Calculated properties

crystal; symmetry; case; method; remark; result; expt.
HfWC; P3m1; -; PBEsol; -; "electronic density of states near the Fermi level (within about 0.2 eV) 0.363 states/eV per atom; Fermi velocity averaged over the Fermi surface 2.261 10⁵ m/s; Hill-averaged shear modulus G_H 115.0 GPa; E_VRH 298.7 GPa; elastic tensor component C11 438.6 GPa; elastic tensor component C12 160.9 GPa"; -
TiMoN; P3m1; using the TiMoC cell parameters; r²SCAN; -; "300 K lattice-scattering resistivity in the basal plane 23.28 μΩ cm; ρ_ph(300 K) along c 19.61 μΩ cm; dimensionless electron–phonon coupling λ_el-ph 0.489; electron MFP at room temperature 5.088 nm"; -
barium monogermanide (BaGe); Cmcm; using the BaSi cell parameters; PBE; doubtful; Fermi velocity averaged over the Fermi surface 3.220 10⁵ m/s; -
marcasite-type ruthenium diarsenide; -; at 2 GPa; GW (G0W0 from PBEsol); -; calculated bandgap energy 0.79 eV; RuAs2 (Pnnm) at ambient pressure: band gap = 0.69 eV (powder, temperature-dependent resistivity)
fcc calcium metal; Fm-3m; under biaxial strain of +2% in the (111) plane, other dimensions fixed; r²SCAN; -; room-temperature resistivity 5.4 μΩ cm; unstrained Ca (FCC, Fm-3m): resistivity = 3.4 μΩ cm (298 K)
indium monophosphide (InP); -; at 2 GPa; PBEsol; -; conduction-band effective mass 0.06 m₀; InP (F-43m) at ambient pressure: electron mass = 0.078 m_e (298 K)
TaW2Cu; F-43m; -; PBEsol; without LO-TO splitting; highest-frequency Γ mode without LO–TO splitting 188 cm⁻¹; -
layered LiRhO2; -; -; PBEsol; doubtful; directionally averaged hole effective mass (harmonic mean) 3.671 m₀; -
c-boron nitride; -; (111) in-plane biaxial strain of +2%; LDA; -; "directionally averaged hole effective mass (harmonic mean) 0.566 m₀; E_strain 14.10 meV atom⁻¹; half-trace of the in-plane stress tensor (compression negative) 20.35 GPa"; -
B2 LuAu; Pm-3m; -; r²SCAN; -; "electronic density of states near the Fermi level (within about 0.2 eV) 0.462 states/eV per atom; Fermi velocity averaged over the Fermi surface 7.753 10⁵ m/s; isotropically averaged Drude plasma energy 6.238 eV; orientation-averaged ρλ product 10.91 10⁻¹⁶ Ω m²"; -
magnesium monoxide (MgO); -; (001) in-plane biaxial strain of -0.5%; PBEsol; -; "ρ 3.596 g/cc; ⟨d_NN⟩ 2.098 Å; shortest bond length from O to its first coordination sphere 2.098 Å; largest O–ligand distance in the first coordination shell 2.115 Å; (001) out-of-plane strain 0.314 %"; unstrained MgO (periclase, cubic, Fm-3m): density = 3.6 g/cm³
magnesium germanium diphosphide (MgGeP2); P3m1; -; r²SCAN; -; "ρ 2.935 g/cc; ⟨d_NN⟩ 2.337 Å; lattice parameter a 3.956 Å; c-axis lattice parameter 6.632 Å"; MgGeP2 (sphalerite, F-43m): density = 2.92 g/cm³ (298 K, X-ray)
In2GaAsSb2; I-4m2; using the In2AlAsSb2 cell parameters; r²SCAN; -; "⟨d_NN⟩ 2.677 Å; average Ga-site bond length (4 nearest neighbors) 2.679 Å"; -
NbSiC2; P3m1; -; PBEsol; -; Debye temperature from elastic constants 607.1 K; -
In2AlN3; P3m1; using the Ga2AlN3 cell parameters; PBEsol; -; "⟨d_NN⟩ 1.884 Å; average In-site bond length (4 nearest neighbors) 1.986 Å"; -
NaIn; Fd-3m; -; r²SCAN; -; room-temperature resistivity 28.4 μΩ cm; -
L12 scandium trialuminide; -; at 10 GPa; PBEsol; -; "lattice parameter a 3.952 Å; ρ 3.388 g/cc; ⟨d_NN⟩ 2.794 Å; shortest bond length from Al to its first coordination sphere 2.794 Å; largest Al–ligand distance in the first coordination shell 2.794 Å; (V − V_0)/V_0 -8.662 %"; "ScAl3 (L12 ordered cubic, Pm-3m) at ambient pressure: a = 4.103 Å (300 K); ScAl3 (Pm-3m) at ambient pressure: density = 3.032 g/cm³ (X-ray density)"
cubic dimagnesium stannide; -; at 1 GPa; PET-OMAD-S (machine-learned potential); -; "speed of sound (longitudinal, polycrystalline) 4.534 km s⁻¹; transverse acoustic velocity v_T in polycrystalline form 2.463 km s⁻¹; Debye temperature from elastic constants 280.0 K"; Mg2Sn (Fm-3m) at ambient pressure: Debye temperature = 340 K (from elastic constants, from measured elastic constants)
PbAg2S2; P-3m1; using the BaAg2S2 cell parameters; HSE06; doubtful: the step to a band edge, which was taken from another method's bands, may not hold here; calculated bandgap energy 1.06 eV; -
TiCoBi; F-43m; -; r²SCAN; -; average volume per atom 17.9 Å3/atom; -
alpha-Zr; P63/mmc; +2.4% uniaxial strain along [11-20]; PBEsol; -; average transverse strain -0.907 %; -
NbRh; P4/mmm; -; PBEsol; -; ΔE_f -0.44 eV/atom; -
gallium monophosphide (GaP); -; (001) in-plane biaxial strain of +1.2%; SCAN; -; conduction-band effective mass 0.31 m₀; unstrained GaP (zincblende, F-43m): electron mass = 0.35 m_e (X minimum)
titanium dicarbide (TiC2); P6/mmm; -; PBEsol; -; average volume per atom 7.7 Å3/atom; -
PbSb2O6; P-31m; +2% biaxial strain in the (0001) plane, other dimensions held; PBEsol; -; "⟨d_NN⟩ 2.092 Å; shortest bond length from O to its first coordination sphere 2.029 Å; largest O–ligand distance in the first coordination shell 2.029 Å"; -
TaAl2; I4/mmm; -; PBEsol; -; "ρ 7.947 g/cc; ⟨d_NN⟩ 2.789 Å; lattice parameter a 2.789 Å; c-axis lattice parameter 12.62 Å; average Al-site bond length (8 nearest neighbors) 2.828 Å"; -
3C-SiC; F-43m; +2.4% uniaxial strain along [110], other dimensions held; GFN1-xTB (tight binding); -; calculated minimum direct band gap 3.673 eV; unstrained SiC (cubic, F-43m): smallest direct gap = 6.0 eV (300 K)
dilithium oxide (Li2O); Fm-3m; -; LDA; -; "speed of sound (longitudinal, polycrystalline) 9.582 km s⁻¹; transverse acoustic velocity v_T in polycrystalline form 6.036 km s⁻¹; Debye temperature from elastic constants 1006 K"; -
wurtzite magnesium selenide; -; -; PBE; -; "Hill-averaged shear modulus G_H 15.75 GPa; E_VRH 42.32 GPa; elastic tensor component C11 67.98 GPa; elastic tensor component C12 37.28 GPa; elastic tensor component C13 31.72 GPa"; -
YNiSb; F-43m; -; PBEsol; doubtful: the gap is so narrow that the bands may be inverted; directionally averaged hole effective mass (harmonic mean) 0.258 m₀; -
Li2AlGaTe4; I-4; -; PET-OMAD-S (machine-learned potential); -; average volume per atom 29.4 Å3/atom; -
lithium gallium disulfide (LiGaS2); I-42d; -; PBEsol; -; conduction-band effective mass 0.33 m₀; -